When Al5NPAs3 (space group R3m) (at 1.5 GPa) is calculated with HSE06, the theoretical band gap Eg is 0.62 eV.
When MoW₃O₁₂ (space group I4mm, tetragonal) (+2.4% uniaxial strain along [100], other dimensions held) is calculated with r2SCAN, the theoretical band gap Eg is 0.65 eV.
We ran r2SCAN on Zn₂CuLaSi (space group Imm2, orthorhombic) and found that its theoretical band gap Eg is 0.00 eV.
We ran LAK on Cd₂Au₃PdCa₂ (space group P3m1, trigonal) and found that its theoretical band gap Eg is 0.00 eV.
We ran B3LYP on FeRuSrO₆ (space group P312, trigonal) and found that its theoretical band gap Eg is 1.76 eV.
When CaCu₂SiSSe₃ (space group Cm, monoclinic) is calculated with TASK, the theoretical band gap Eg is 2.28 eV.
We ran HSE06 on ZnCdCs₂F₆ (space group P4/mmm, tetragonal) (P4/mmm order with 67% unlike pairs) and found that its theoretical band gap Eg is 5.56 eV.
When FeMoV₆ (space group P4/mmm, tetragonal) is calculated with WC, the theoretical band gap Eg is 0.00 eV.
We ran B3LYP on MoWZn₂N₄ (space group P6̄m2, hexagonal) and found that its theoretical band gap Eg is 1.37 eV.
We ran B3LYP on Co₂BO₃F (space group R3̄c, rhombohedral) (remark: not the ground state) and found that its theoretical band gap Eg is 4.45 eV.
When rhombohedral MoLu₆O₁₂ is calculated with r2SCAN, the theoretical band gap Eg is 2.19 eV.
We ran HSE06 on C10H16N2O8Pd (space group P1) (at 0.5 GPa) and found that its theoretical band gap Eg is 4.36 eV.
We ran HSE06 on TiHfCa₂O₆ (space group I4/m, tetragonal) (+1.6% uniaxial strain along [100]) and found that its theoretical band gap Eg is 4.53 eV.
We ran sX-LDA on arsenious sulfide (space group P1̄, triclinic) (+1% uniaxial strain along [010]) and found that its theoretical band gap Eg is 2.40 eV. Experiment gives unstrained As2S3 (phase not stated) a band gap of 2.44 eV.
When GaInBi₂C₂O₂ (space group P3m1, trigonal) is calculated with HSE06, the theoretical band gap Eg is 1.32 eV.
When dimercury difluoride (space group I4/mmm, tetragonal) is calculated with evGW@r2SCAN, the theoretical band gap Eg is 3.97 eV.
We ran HSE06 on potassium manganese trichloride (space group Pm3̄m, cubic) (at 4 GPa) and found that its theoretical band gap Eg is 5.55 eV.
We ran HSE06 on germanium(II) selenide (space group P6₃/mmc, hexagonal) (+2.4% biaxial strain in the (10-10) plane) and found that its theoretical band gap Eg is 0.00 eV. Measurements on unstrained GeSe (Pnma) find a band gap of 1.0 eV (single crystal, optical absorption).
When ZnCuLaGe₂ (space group I4̄m2, tetragonal) is calculated with vdW-DF-C09, the theoretical band gap Eg is 0.00 eV.
When BaCaRu2O6 (space group P3m1) is calculated with PBEsol+DMFT, the theoretical band gap Eg is 0.00 eV.
When Hg₂Mg₃Se₅ (space group I4̄m2, tetragonal) (+0.75% biaxial strain in the (001) plane) is calculated with LDA, the theoretical band gap Eg is 0.66 eV.
When dizirconium silicide (space group P4/nmm, tetragonal) is calculated with HSE12s, the theoretical band gap Eg is 0.00 eV. As measured, Zr2Si (tetragonal, I4/mcm) has a band gap of 0 eV (metallic, no gap).
We ran HSE06+D3(BJ) on Pt₂ZrVS₈ (space group P3m1, trigonal) (at 0.5 GPa) and found that its theoretical band gap Eg is 0.00 eV.
We ran HSE06 on Sc₂SbSe (space group R3̄m, rhombohedral) (-1.2% biaxial strain in the (11-20) plane) and found that its theoretical band gap Eg is 0.00 eV.